r²SCAN predicts that KLiBi2 (P4/mmm) has a magnetization M of 0.00 μB per atom. r²SCAN predicts that ordered Ba₀.₅Sr₀.₅S (R3̄m, #166) has a cell volume per atom of 30.3 Å³/atom. HSE predicts that TlBCl₄ (I4₁/a, #88) has a computed VBM–CBM gap of 5.31 eV. r²SCAN predicts that TaCeLaO₆ (P321, #150) has a computed smallest valence-to-conduction band separation at the same k-point of 2.37 eV. r²SCAN predicts that ThLi₂N₂ (P3̄, #147) has a highest hole effective mass in any crystal direction of 1.09 m_e, an energy separation between the highest and second-highest valence bands at the VBM k-point of 0.09 eV, a minimum energy separation to the next conduction band for states near the CBM of 0.00 eV, a closest approach in energy of the top valence band to the next lower band around the VBM of 0.07 eV, an energy of the lowest opposite-spin conduction state above the conduction band minimum of 0.00 eV and a magnitude of the exchange splitting of the valence band edge of 0.00 eV. r²SCAN gives Pd₂RhTh (Cmcm, #63) a cell volume per atom of 18.0 Å³/atom. r²SCAN gives PdCu3Zn4 (Im-3m) a cell volume per atom of 12.9 Å³/atom. r2SCAN+rVV10 gives KInCl2 (Cmcm) a DOS effective mass of electrons mde of 1.39 m_e, a minimum directional electron effective mass of 0.21 m_e, an interband spacing to the next-higher band at the electron band edge of 1.12 eV, a density of states effective mass of holes mdh of 0.92 m_e, a hole effective mass in the lightest direction of 0.20 m_e and an energy separation between the highest and second-highest valence bands at the VBM k-point of 1.07 eV. r²SCAN predicts that Al₂ZnZr (P4₂/mmc, #131) has a density of 5.23 g cm⁻³, a formation energy with respect to competing phases of -15 meV/atom, an atomisation energy per atom of 4.10 eV per atom and a N(EF) of 0.24 per eV per atom. r²SCAN gives MgLi₂SiS₄ (Pc, #7) an absorption length at 30.4 nm (TDDFT) of 454.9 nm, an absorption length at 58.4 nm (TDDFT) of 25.6 nm, a TD-DFT reflectivity R at λ = 30.4 nm of 0.13 %, a TD-DFT reflectivity R at λ = 58.4 nm of 5.8 % and a ratio of the absorption depth at 30.4 nm to that at 58.4 nm of 17.7. GGA-PBEsol predicts that AgPd₅P (P4/mmm, #123) has an electron-phonon resistivity at room temperature along the direction of highest conductivity of 8.65 uOhm cm, an electrical resistivity anisotropy ratio (max/min) of 1.32, a phonon contribution to the electrical resistivity at 77 K (Ziman formula) of 1.55 uOhm cm, a temperature coefficient of the phonon-limited resistivity at room temperature of 0.36 % per K, a Drude transport lifetime τtr at room temperature of 20.6 fs and a DFT-PBEsol intraband plasma frequency of 5.02 eV. r2SCAN+rVV10 predicts that SiSe₂ (P2₁/c, #14) has a magnetization M of 0.00 μB per atom. r²SCAN gives UNaTeO₆ (C2/m, #12) a density of 4.99 g cm⁻³, a formation energy with respect to competing phases of 132 meV/atom and an atomisation energy per atom of 5.03 eV per atom. r²SCAN gives Pb₂SbTe (P4/mmm, #123) a cell volume per atom of 33.2 Å³/atom. r2SCAN+rVV10, for the best-conducting or the mean polarisation gives BaMg2Cd4 (I4/mmm) an Epl of the lowest plasmon mode (best-conducting or average polarization) of 8.72 eV. GGA-PBEsol gives Zr₂CSe MAX phase an electrical resistivity at 300 K of 14.0 uOhm cm. As measured, it has a resistivity of 157 μΩ cm (211 MAX phase, hexagonal, ceramic, 98.3% dense, 293.15 K, four-probe).